Computed values

PBEsol+D3 gives AgCu2Sn in P4/mmm, #123 a density of states within about 0.2 eV of the Fermi level of 0.306 states/eV per atom and a mean Fermi velocity of 10.80 10⁵ m/s. r²SCAN gives Ru7B3 in P63mc, #186 (+1% biaxial strain in the (10-10) plane) a lattice constant c of 4.758 Å, a density of 10.68 g/cm³, a mean distance to the nearest neighbour of 2.136 Å, a shortest distance from Ru to its first shell of neighbours of 2.123 Å, a longest distance from Ru to its first shell of neighbours of 2.222 Å and a strain normal to the (10-10) plane of -0.908 %. In the lab, unstrained Ru7B3 (P63mc) shows a density of 10.789 g/cm³ (X-ray). In the lab, unstrained Ru7B3 (hexagonal Ru7B3, P63mc) shows a = 7.467, c = 4.713 Å (X-ray diffraction). MACE-MPA-0 (machine-learned potential) gives Fe3PtPd4Ni4 in Pmm2, #25 (+1.5% shear strain between [100] and [010]) an energy relative to the unstrained cell of 1.019 meV/atom and a shear stress of 1.638 GPa. GGA-PBE predicts that CuAl in P3m1 (on the lattice of AgAl) has a mean distance to the nearest neighbour of 2.727 Å and a mean distance from the Cu site to its 12 nearest neighbours of 2.853 Å. rev-vdW-DF2 predicts that WMoS2Se2 in P-6m2, #187 (-2.4% biaxial strain in the (0001) plane) has a lattice constant a of 3.154 Å, a lattice constant c of 12.89 Å, a density of 7.499 g/cm³, a mean distance to the nearest neighbour of 2.463 Å, a shortest distance from S to its first shell of neighbours of 2.414 Å and a longest distance from S to its first shell of neighbours of 2.414 Å. PET-OMat-S (machine-learned potential) predicts that orthorhombic barium metatitanate has an energy relative to the R3m structure of 0.50 meV/atom. LDA gives rhombohedral dibismuth triselenide in R-3m, #166 a lowest optical phonon at the zone centre (negative if imaginary) of 48.51 cm⁻¹. PBE+D3(BJ) gives MgCdZn2O4 in P1, #1 (P1 order with 73% unlike pairs) a hole mass (harmonic mean over directions) of 0.649 m_e. GGA-PBE gives Ag2ZnPbS4 in I-42m, #121 (-1.2% biaxial strain in the (100) plane) a lattice constant c of 11.87 Å, a density of 5.290 g/cm³, a mean distance to the nearest neighbour of 2.439 Å, a shortest distance from S to its first shell of neighbours of 2.371 Å, a longest distance from S to its first shell of neighbours of 2.606 Å and a strain normal to the (100) plane of 1.774 %. GGA-PBE gives Zr2Nb6C3N5 in P3m1, #156 (-3% biaxial strain in the (0001) plane) a volume of 11 Å³/atom. LDA gives PtIn2 in I4/mcm, #140 a formation energy of -0.4 eV/atom. HSE03 predicts that TiGe2O6 in C2, #5 has a calculated smallest direct gap of 5.793 eV. GGA-PBEsol predicts that LiAlS2 in P3m1 has an elastic constant C33 of 58.68 GPa, an elastic constant C44 of 11.59 GPa, a Poisson's ratio (Hill average) of 0.324, a longitudinal speed of sound in a polycrystal of 5.678 km/s, a transverse speed of sound in a polycrystal of 2.899 km/s and an elastic Debye temperature of 358.0 K. SevenNet-l3i5 (machine-learned potential) predicts that Li2MnTa3O8 in R3m, #160 (+3% uniaxial strain along [0001], other dimensions held) has an energy relative to the unstrained cell of 3.761 meV/atom and a uniaxial stress, positive in tension of 3.315 GPa. PBE+D3(BJ) gives Li2CdSiS4 in I-4, #82 (-1% uniaxial strain along [001]) an energy relative to the unstrained cell of 0.192 meV/atom and a uniaxial stress, positive in tension of -0.273 GPa. PET-MAD-S 1.6 (machine-learned potential) gives ZrSiC2 in P3m1, #156 (+3% uniaxial strain along [1-100]) a volume of 14 Å³/atom. r²SCAN gives L12 Pd3Mn in Pm-3m a net magnetic moment of 1.2 μB/atom. r2SCAN+rVV10 predicts that InB7N8 in Cmm2, #35 (at 8 GPa) has a mean electron effective mass of 0.72 m_e. GGA-PBEsol predicts that a 2D form of HfSnS4 has a calculated smallest direct gap of 0.961 eV. GGA-PBEsol predicts that Ta2NbGe6 in C222, #21 (+2% biaxial strain in the (010) plane) has a density of states within about 0.2 eV of the Fermi level of 0.404 states/eV per atom, an energy relative to the unstrained cell of 14.47 meV/atom and a mean in-plane stress, positive in tension of 7.292 GPa. SevenNet-l3i5+D3(BJ) (machine-learned potential) gives K2BaSnO4 in C2/m (+1.2% biaxial strain in the (100) plane) a volume of 18 Å³/atom. GGA-PBEsol gives Sr3Ru2O5Br2 in I4/mmm, #139 a lattice constant a of 3.963 Å, a lattice constant c of 25.61 Å, a density of 5.819 g/cm³, a mean distance to the nearest neighbour of 2.333 Å, a shortest distance from Sr to its first shell of neighbours of 2.525 Å and a longest distance from Sr to its first shell of neighbours of 2.950 Å. GGA-PBE predicts that AuTe2I in Pmma (+1% uniaxial strain along [001]) has an energy relative to the unstrained cell of 0.325 meV/atom and a uniaxial stress, positive in tension of 0.322 GPa. HSEsol gives magnesium tin nitride (MgSnN2) in R3m, #160 a calculated band gap of 0.6 eV. As measured, MgSnN2 (alloy, Fm-3m) has a band gap of 2.3 eV.